DFT results

Within LDA, Ti3WSi8 (space group Amm2) (on the lattice of Ti3WAl8) is found to have a density of electronic states g(E) within roughly 0.4 eV on either side of the Fermi level of 0.701 states/eV per atom.
Al2Cu (space group P4/mmm, no. 123) was studied in RPBE, where its density of electronic states g(E) within roughly 0.2 eV on either side of the Fermi level equals 0.318 states/eV per atom.
Sr2PbZrO6 (space group Fm-3m, no. 225) was studied in HSE06@PBE, where its calculated band-gap energy equals 4.38 eV.
Within SevenNet-l3i5 (machine-learned potential), Ca3SnNb2O9 (space group P-3m1, no. 164) is found to have a volume per atom of 15.1 Å^3/atom.
GeSi2O6 (space group C222, no. 21) (-0.75% [001] uniaxial strain) was studied in HSE06@PBE, where its calculated minimum direct band gap equals 6.626 eV.
Within PBE, Ti2N2O (space group Cmc21) (remark: doubtful: it includes the strain energy of another functional's geometry) is found to have a ΔHf of -1.85 eV atom⁻¹.
KHfPBr2 (space group P-6m2) was studied in PBE, where its ΔHf equals -1.22 eV atom⁻¹.
open-framework silicon (Si24) was studied in AM05, where its vt (polycrystal) equals 4.709 km/s and its Debye temperature from elastic constants equals 557.6 K. In the lab, Si (Fd-3m) shows a transverse speed of sound of 5.84 km/s (approximate) and a Debye temperature of 645 K (compiled low-temperature limit).